Simulation summary

formula & space group & case & measured & theory & remark & result \\
\hline
KB3S5 & P1 & gap: G0W0, wavelength: 589, thickness: 500 & - & G0W0 from r2SCAN & - & calculated G0W0 band gap to which the spectrum is shifted 4.37 eV \\
orthorhombic Ti$_3$O$_3$N$_2$ & Cmcm, No. 63 & - & - & G0W0 from r2SCAN & - & calculated G0W0 band gap to which the spectrum is shifted 2.83 eV; one-shot GW band gap 2.83 eV \\
cubic BAs & F-43m & - & band gap 1.82 eV (cubic (zinc blende), single crystal, 300 K, UV-visible absorption) & G0W0 from r2SCAN & - & calculated G0W0 band gap to which the spectrum is shifted 2.06 eV; one-shot GW band gap 2.06 eV \\
CaYTa2O3N3 & R3 & gap: G0W0, wavelength: 589, thickness: 500 & - & G0W0 from r2SCAN & - & calculated G0W0 band gap to which the spectrum is shifted 3.25 eV \\
In3O3F2 & C2/m & gap: G0W0, wavelength: 589, thickness: 500 & - & G0W0 from r2SCAN & - & calculated G0W0 band gap to which the spectrum is shifted 3.92 eV; one-shot GW band gap 3.92 eV \\
monoclinic GeSi$_2$O$_6$ & C2, No. 5 & gap: G0W0, wavelength: 589, thickness: 500 & - & G0W0 from r2SCAN & - & calculated G0W0 band gap to which the spectrum is shifted 7.95 eV \\
rhombohedral BiCrO$_3$ & R3c, No. 161 & gap: G0W0, wavelength: 193, thickness: 500 & BiCrO3 (monoclinic distorted perovskite, C2/c): band gap 1.4 eV (powder, soft X-ray emission and absorption) & G0W0 from r2SCAN & by VASP & calculated G0W0 band gap to which the spectrum is shifted 2.84 eV \\
orthorhombic Mg$_6$NbO$_8$ & Cmme, No. 67 & gap: G0W0, wavelength: 589, thickness: 500 & - & G0W0 from r2SCAN & - & calculated G0W0 band gap to which the spectrum is shifted 2.24 eV; one-shot GW band gap 2.24 eV \\
CaHg(O2)2 & P21/c & - & - & G0W0 from r2SCAN & - & calculated G0W0 band gap to which the spectrum is shifted 2.54 eV; one-shot GW band gap 2.54 eV \\
lithium niobite (LiNbO$_2$) & - & gap: G0W0, wavelength: 1550, thickness: 500 & - & G0W0 from r2SCAN & - & calculated G0W0 band gap to which the spectrum is shifted 2.44 eV \\
rhombohedral SrTiO$_3$ & R-3c, No. 167 & gap: G0W0, wavelength: 193, thickness: 500 & SrTiO3 (Pm-3m): band gap 3.1 eV (powder, diffuse reflectance) & G0W0 from r2SCAN & - & calculated G0W0 band gap to which the spectrum is shifted 3.68 eV \\